| compound | symmetry | case | observed | method | remark | result |
|---|---|---|---|---|---|---|
| HZO | P-4m2 | - | - | SCAN | - | calculated band gap 4.77 eV |
| gallium aluminum phosphide Ga3AlP4 | P-4m2 | - | - | LDA | without LO-TO splitting | highest zone-center phonon frequency 460 cm-1 |
| Mo2S3Se | Pmc21 | - | - | rev-vdW-DF2 | - | energy relative to the Pmm2 order -2.387 meV/atom |
| lithium barium magnesium silicide Li4BaMgSi2 | Pmm2 | ε_biax = -2.4% in the (100) plane | - | PBEsol | - | longest distance from Mg to its first shell of neighbours 3.331 Å; strain normal to the (100) plane 1.088 % |
| iridium palladium germanide IrPdGe2 | P21 | - | - | PET-OMat-S (machine-learned potential) | - | formation energy -0.25 eV/atom |
| barium titanium tin oxide Ba2TiSnO6 | P4/mmm | ε_biax = +2.4% in the (001) plane | - | PBEsol | - | strain normal to the (001) plane -1.447 % |
| SiSn | Pm | - | - | GFN1-xTB (tight binding) | - | volume 26.0 Å³/atom |
| lanthanum yttrium copper antimonide LaYCu2Sb4 | P4mm | ε_biax = +2.4% in the (110) plane | - | r2SCAN+rVV10 | doubtful | energy relative to the unstrained cell 12.54 meV/atom |
| antiperovskite rubidium auride oxide | Pm-3m | - | - | PW91 | - | formation energy -0.74 eV/atom |
| CoSi2 | P-3m1 | at 4 GPa | CoSi2 (Fm-3m) at ambient pressure: volume 12.87 Å³/atom (diffraction) | PBEsol | - | volume 11.7 Å³/atom |
| Ru2PtNi | P4/mmm | - | - | PBE | - | density of states within about 0.2 eV of the Fermi level 1.652 states/eV per atom; mean Fermi velocity 3.063 10⁵ m/s |
| Ta2GeTe | Imm2 | ε_biax = +1.5% in the (010) plane | - | CHGNet 0.3.0 (machine-learned potential) | doubtful: it relaxed to a cell whose proportions differ from the given one's by over 8% | volume 20.8 Å³/atom |
| CdBr2 | - | sheet, +0.75% biaxial strain in its plane | - | HSE06 | - | ionization energy 8.10 eV |
| Au2AgInSn4 intermetallic | Pmn21 | at 0.5 GPa | - | r2SCAN | - | calculated band gap 0.00 eV |
| NaAgH2O2 | Pma2 | - | - | HSE06@PBE | - | calculated band gap 2.73 eV |
| Ge2Bi2Se2Te3 | Cm | - | - | optB88-vdW | doubtful: it includes the strain energy of another functional's geometry | formation energy -0.15 eV/atom |
| Cs2BiSbO4 | C2 | - | - | PBE | - | volume 25.7 Å³/atom |
| W3MoFe8 | P3m1 | -1% biaxial strain in the (10-10) plane | - | EAM (force field) | - | volume 12.7 Å³/atom |
| beta-indium monoselenide | - | - | InSe (R3m): formation enthalpy -118 kJ/mol, or -0.6114 eV/atom (powder, 298 K, standard enthalpy from Barin's thermochemical tables) | PBEsol+D3(BJ) | - | formation energy -0.44 eV/atom |
| antifluorite sodium selenide | - | - | - | PBEsol | - | mean electron effective mass 0.23 m_e |
| Pb2ZrTiO6 | Pmm2 | started as Pmm2 | - | PBE | - | calculated band gap 2.30 eV |
| CoCu intermetallic | Pmm2 | ε_biax = -1.5% in the (001) plane | - | PBE | - | density of states within about 0.2 eV of the Fermi level 1.040 states/eV per atom; spin polarisation near the Fermi level -69.42 %; largest spin moment on one atom 1.538 μB |
| SbSe3 | P4/mmm | +3.6% shear deformation between [001] and [100] | - | PBEsol | - | mean distance to the nearest neighbour 2.811 Å; shortest distance from Se to its first shell of neighbours 2.794 Å; longest distance from Se to its first shell of neighbours 2.888 Å |
| In2GaAsSb2 | Imm2 | - | - | PBEsol | - | shear modulus (Hill average) 24.38 GPa; Young's modulus (Hill average) 62.67 GPa; Poisson's ratio (Hill average) 0.285; Vickers hardness (empirical estimate) 3.682 GPa; longitudinal speed of sound in a polycrystal 3.793 km/s; transverse speed of sound in a polycrystal 2.080 km/s |
| AgBiPCl | Pmn21 | under uniaxial strain of +1.5% in the [100] direction | - | PBE+D3(BJ) | - | lattice constant a 4.129 Å; lattice constant b 10.68 Å; lattice constant c 4.223 Å; density 6.837 g/cm³; mean distance to the nearest neighbour 2.555 Å; shortest distance from Bi to its first shell of neighbours 2.725 Å |
| SiGe | P3m1 | +2% biaxial strain in the (0001) plane | - | GW (G0W0@PBE) | - | calculated smallest direct gap 0.635 eV |
| nickel subsulfide | R32 | ε_biax = +2.4% in the (11-20) plane | - | PBE | - | density of states within about 0.2 eV of the Fermi level 0.456 states/eV per atom; energy relative to the unstrained cell 8.747 meV/atom; mean in-plane stress, positive in tension 4.281 GPa |
| copper aluminum ditelluride | - | atomically thin sheet, +6% in-plane uniaxial strain perpendicular to the shortest lattice vector, other dimensions fixed | - | optB88-vdW | - | mean electron effective mass 0.21 m_e |
| HfGeSi4N8 | R3m | - | - | LDA | - | mean electron effective mass 0.37 m_e |
| Fe8Co5Ni3 intermetallic | P2/m | ε_biax = +0.8% in the (001) plane | - | PBE | - | density of states within about 0.4 eV of the Fermi level 0.959 states/eV per atom; spin polarisation near the Fermi level -67.09 %; largest spin moment on one atom 2.759 μB; energy relative to the unstrained cell 0.988 meV/atom; mean in-plane stress, positive in tension 1.972 GPa |
| BiSe2 | C2/m | - | - | GFN1-xTB (tight binding) | - | volume 23.6 Å³/atom |
| Sn5S3Te2 | I4/mmm | - | - | LDA | - | calculated band gap 0.00 eV |